Simulation summary

[PBEsol] CsScH2P2O8 (P21/c): minimum optical phonon frequency ω_min at the Γ point (imaginary modes negative) = 34.00 cm-1, mean electronic dielectric constant ε∞ = 2.925, directionally averaged long-wavelength refractive index = 1.710
[PBEsol] GdAgGe (#194): ΔEf = -0.64 eV atom⁻¹
[HSE06] inverse Heusler Mn2CoAl (remark: doubtful): magnetization M = 0.50 μB per atom; vs experimental value: saturation moment per atom 0.4875 μB (polycrystal, 5 K, SQUID)
[r2SCAN+D3(BJ)-ATM] Ti4SnSiC2 (#187), uniaxial strain ε = +1% along [11-20]: electronic density of states near the Fermi level (within about 0.2 eV) = 0.390 states/eV per atom, strain energy = 1.064 meV atom⁻¹, uniaxial tensile stress (negative in compression) = 2.570 GPa